First-principles data

orthorhombic GeSe, atomically thin sheet, 3 layers by rev-vdW-DF2 (remark: doubtful) => average electron effective mass 2.17 mₑ
Hf2ZrSTe4Se (space group Cm) by r2SCAN+rVV10 => electronic DOS in a window of about ±0.4 eV centered on the Fermi energy 0.174 states/eV per atom
TiSi (space group Cmmm), (100) surface, 10.9 Å film by DFT-PBEsol => work function Φ 3.90 eV
Ga4AlN3P2 (space group R3m), (11-20) surface, 5.1 Å film by MACE-MPA-0 (machine-learned potential) => surface energy 0.77 J m⁻²
(1 0 0) CoAgIr surface (space group Imm2), 6.7 Å film by DFT-PBEsol (remark: doubtful) => degree of spin polarisation around E_F -49.67 %
TaWMo, film with its surfaces parallel to the (010) planes, about 14 Å thick (on the ordered crystal's own axes), with Ti for the outermost Mo by AM05 => work function Φ 4.23 eV
Nb4InC3 (space group P63/mmc) by DFT-PBEsol => formation enthalpy -0.64 eV atom⁻¹
Ga2SeS (space group R3m), atomically thin sheet, 3 layers by rev-vdW-DF2 (remark: doubtful) => electron affinity χ 4.12 eV
Pt4O4SeS3 (space group P3m1), atomically thin sheet, 1 layer by DFT (LDA) (remark: doubtful) => ionization potential (IP) 5.58 eV
GeSi2N4 (space group Imma), neutral Si vacancy (6-fold site), 28-atom cell, from the pure elements by MACE-MPA-0 (machine-learned potential) => defect formation energy 8.25 eV
Bi2OS2, Si at the Bi position (SiBi) (4-fold site) in a sheet, 1 in 8 by HSE03 (remark: doubtful: the k-mesh, or the interpolation on it, may be too coarse) => computed maximum gap around the Fermi energy 1.019 eV, total spin magnetic moment of the cell 1 μB, largest atomic spin magnetic moment 0.137 μB
ScLiSn (space group F-43m), neutral Sn-site vacancy (VSn), 24-atom cell by DFT-PBE => average outward displacement of the defect's nearest neighbors -0.262 Å, largest atomic shift in the host crystal 0.262 Å
CaSb2, film with its surfaces parallel to the (010) planes, about 9 Å thick by DFT-PBE => cell parameter a 4.685 Å, length of lattice vector b 8.879 Å, average distance from each atom to its closest neighbor 3.009 Å, height difference Δz between the highest and lowest atoms 6.622 Å
GaAlN2, film with its surfaces parallel to the (110) planes, about 8 Å thick ({100} on the underlying cubic axes), with Y for the outermost Al by DFT-PBEsol (remark: doubtful) => work function Φ 1.97 eV
TaTi3Si4 (space group Pmmm), neutral Ti-site vacancy (VTi) (site 1 of 3), 32-atom cell by DFT-PBEsol => average outward displacement of the defect's nearest neighbors -0.071 Å, largest atomic shift in the host crystal 0.119 Å
SrWO4 (space group C2/c), Mo at the W position (MoW), 1 in 4 by DFT-HSE06 => computed maximum gap around the Fermi energy 5.453 eV, computed HOMO-LUMO energy gap ΔE_HL 5.453 eV
Zr3NbO8 (space group Pmm2), neutral Zr-site vacancy (VZr) (site 2 of 2), 24-atom cell, from the pure elements by DFT (LDA) => defect formation energy 8.96 eV
MoP (space group P3m1), C at the P position (CP), 1 in 18 by PET-OMAD-S (machine-learned potential) => energy of substitution 2.22 eV
(0 1 0) SnGeO4 surface (space group P21/c), 7.0 Å film by DFT-PBEsol => surface energy 1.16 J m⁻²
FeCo3PdNi3 (space group P4mm) by EAM (force field) => atomic volume 11.6 Å³ per atom
Sc2Te3 (space group R-3m) by DFT (LDA) => atomic volume 27.4 Å³ per atom [experimental value: Sc2Te3 (Fddd): volume = 29.41 Å³/atom (298 K, diffraction)]
In5P3As2 (space group I-4m2), (100) surface, 4.3 Å film by TPSS (remark: doubtful: it includes the strain energy of another functional's geometry) => surface energy 0.42 J m⁻²
trigonal Te, neutral Te vacancy (VTe), 27-atom cell, from the pure elements by PBE+D4 (remark: doubtful: it includes the strain energy of another functional's geometry) => defect formation energy 1.03 eV [experimental value: Te (P3121): vacancy formation energy = 0.8 eV (single crystal, approximate, from quenched-in acceptor concentration attributed to vacancies, quenching)]
(1 0 0) BiSi2NbO8 surface (space group I-4m2), 3.4 Å film by DFT-PBEsol => surface energy 0.73 J m⁻²